LAK predicts that SnSi3Ge4 (space group R3m) has a computed E_g of 0.44 eV. PBEsol gives InGaSe2 (indium gallium selenide) (space group P-1) (remark: doubtful: the gap is so narrow that the bands may be crossed or inverted) a computed E_g of 0.12 eV. r2SCAN gives In3Al4P4Bi3 (space group R3m) a computed E_g of 0.00 eV. optB86b-vdW gives BeCd4S2Se3 (space group R3m) a computed E_g of 0.64 eV. EV93 predicts that Au2ZnCl4 (gold zinc chloride) (space group I-42m) has a computed E_g of 1.45 eV. PBEsol gives Mg2ZnN2 (magnesium zinc nitride) (space group I4/mmm) (at 16 GPa) (remark: doubtful: the gap is so narrow that the bands may be crossed or inverted) a computed E_g of 0.02 eV. r2SCAN0 gives MgAg2SnTe4 (magnesium silver tin telluride) (space group I-42m) a computed E_g of 1.62 eV. OFR2 predicts that intermetallic MoPt3 (space group Pmmn) has a computed E_g of 0.00 eV. vdW-DF2 gives 2H beta-GaSe (at 0.5 GPa) (remark: doubtful: the gap is so narrow that the bands may be crossed or inverted) a computed E_g of 0.06 eV. Experiment gives GaSe (P63/mmc) at ambient pressure a band gap of 2.0 eV. DSH gives Sr4MgAsP7 (space group Cm) a computed E_g of 1.84 eV. HSE06 gives Hf3PtS3Se5 (space group P3m1) (-2% biaxial strain in the (0001) plane) a computed E_g of 0.41 eV. HSE06 predicts that intermetallic Zr2RhAu (space group P4/mmm) has a computed E_g of 0.00 eV. PBEsol predicts that GaIn2BP4 (space group Amm2) has a computed E_g of 0.26 eV. rVV10 gives HfZr2S2Se4 (space group P3m1) (at 6 GPa) a computed E_g of 0.00 eV. MGGAC gives BeZn3S4 (beryllium zinc sulfide) (space group P-43m) a computed E_g of 4.03 eV. HISS predicts that Zr2BiSb (zirconium bismuth antimonide) (space group R3m) (-2.25% axial strain in the [0001] direction) has a computed E_g of 0.00 eV. PBEsol gives In2B2AsP3 (space group Pm) a computed E_g of 0.00 eV. DD-r2SCANH gives SiAsS (space group P-1) (+2.4% [100] uniaxial strain, lateral dimensions fixed) a computed E_g of 2.20 eV. HSE06 gives intermetallic YScPdPt (space group Amm2) a computed E_g of 0.00 eV. HSE06 gives Sr2AlGa3S4Se4 (space group Pm) a computed E_g of 3.52 eV. HSE06 gives intermetallic ScTiRh (space group P-62m) a computed E_g of 0.00 eV. GW (G0W0 from r2SCAN) gives In3AlAs2Sb2 (space group Pmm2) (+2% uniaxial strain along [010]) a computed E_g of 0.41 eV. optPBE-vdW gives W2VSi2Ge (space group Cmmm) (using the Ti2VSi2Ge cell parameters) a computed E_g of 0.00 eV. HSE06 predicts that intermetallic PtAl5 (space group C2/m) has a computed E_g of 0.00 eV. HSE06 gives BaNiO3 (barium nickel oxide) (space group P6_3mc) (+2.4% axial strain in the [1-100] direction) a computed E_g of 3.16 eV. HSE06 gives antifluorite Rb2O (space group Fm-3m) a computed E_g of 2.69 eV. AK13 gives CdMg3SeTe3 (space group P3m1) a computed E_g of 2.86 eV. DD-PBE0 predicts that CsBiF4 (cesium bismuth fluoride) (space group P4/mmm) has a computed E_g of 6.35 eV. DD-r2SCANH gives NaF3 (sodium fluoride) (space group R-3m) a computed E_g of 6.73 eV. HSE06 predicts that Zn4SSe2Te (space group P4/mmm) has a computed E_g of 0.00 eV. r2SCAN predicts that CsRb2TaSe4 (cesium rubidium tantalum selenide) (space group I-42m) (using the CsRb2TaPo4 cell parameters) has a computed E_g of 2.49 eV. HSE06 predicts that CdCN2 (space group R-3m) (+1.5% axial strain in the [11-20] direction) has a computed E_g of 3.61 eV.